tetragonal MgGeP2 in I-42d, tetragonal by r2SCAN meta-GGA => bulk modulus 72 GPa
1T-VS2 in P-3m1, trigonal, +2.4% axial strain along [11-20] at fixed cross-section by rVV10 (remark: without LO-TO splitting) => top optical phonon 382 cm⁻¹ [measured: unstrained VS2 (P-3m1): highest zone-centre phonon 390 cm⁻¹ (powder, 5 K, far-infrared absorption in a CsI pellet)]